Simulation summary

PET-MAD-S 1.6 (machine-learned potential) gives chalcopyrite magnesium germanium phosphide (at p = 4.5 GPa) a mean atomic volume of 21 Å³ per atom.

MACE-MPA-0 (machine-learned potential) predicts that Pt3LuGe (space group P4mm, no. 99) has a mean atomic volume of 19 Å³ per atom.

DFT-r2SCAN predicts that wolframite-type gallium tantalate ((001)-plane biaxial strain: +1%) has a mean atomic volume of 11 Å³ per atom.

DFT-r2SCAN predicts that Co2W5CrMo4 (space group C2/m, no. 12) has a mean atomic volume of 15 Å³ per atom.

MACE-MPA-0 (machine-learned potential) predicts that Hg3CdZnS2Te3 (space group Pm, no. 6) ((001)-plane biaxial strain: +1%) has a mean atomic volume of 32 Å³ per atom.

DFT-HSE06 gives MgIn2HfO6 (space group R-3) a mean atomic volume of 12 Å³ per atom.

rSCAN predicts that AgMo (space group R-3m, no. 166) has a mean atomic volume of 16 Å³ per atom.

MACE-MPA-0 (machine-learned potential) gives Ti2O3 (space group Ia-3) a mean atomic volume of 11 Å³ per atom. In experiments on Ti2O3 (R-3c), the volume is 10.53 Å³/atom (diffraction).

DFT-r2SCAN gives Sn4Fe3 (space group C2/m, no. 12) (at p = 3 GPa) a mean atomic volume of 18 Å³ per atom.

LAK gives BiAgSrBa (space group F-43m, no. 216) ((111)-plane biaxial strain: +1%) a mean atomic volume of 38 Å³ per atom.

DFT-PBEsol gives ReCuPb2O6 (space group Fm-3m, no. 225) a mean atomic volume of 13 Å³ per atom.

WC gives Cd2AsCl (space group R3m, no. 160) a mean atomic volume of 29 Å³ per atom.

DFT-PBEsol predicts that Cr2B3 (space group Cmcm) (-1% uniaxial strain along [010]) has a mean atomic volume of 8 Å³ per atom. In the lab, unstrained Cr2B3 (Cmcm) shows a volume of 8.10 Å³/atom (diffraction).

PET-MAD-S 1.6 (machine-learned potential) gives Al3InP3As (space group Pmm2, no. 25) a mean atomic volume of 22 Å³ per atom.

BLYP predicts that CdZn7Se8 (space group P3m1) has a mean atomic volume of 26 Å³ per atom.

LAK predicts that IrSbTe (space group Pmn21, no. 31) has a mean atomic volume of 24 Å³ per atom.

DFT-r2SCAN gives Mg3SSe2 (space group Immm, no. 71) a mean atomic volume of 19 Å³ per atom.

r²SCAN+rVV10 predicts that MgAg2C2O6 (space group P-3) has a mean atomic volume of 12 Å³ per atom.

HSE06+D3 predicts that TeSO4 (space group C2/c) (at 4 GPa) has a mean atomic volume of 16 Å³ per atom.

DFT-PBEsol predicts that Pb2RuCaO6 (space group R3, no. 146) (ordered R3 structure with 71% unlike-atom pairs) has a mean atomic volume of 14 Å³ per atom.

EAM (force field) gives Ni5Co5Fe2 (space group C2/m, no. 12) ((010)-plane biaxial strain: +0.5%) a mean atomic volume of 11 Å³ per atom.

DFT-r2SCAN gives MgSc3N (space group Cmmm) a mean atomic volume of 19 Å³ per atom.

PET-OMat-S (machine-learned potential) predicts that Pt9FeMo2 (space group P4/mmm, no. 123) has a mean atomic volume of 15 Å³ per atom.

DFT-HSE06 gives NiCo5Al2 (space group I4/mmm, no. 139) (remark: doubtful) a mean atomic volume of 12 Å³ per atom.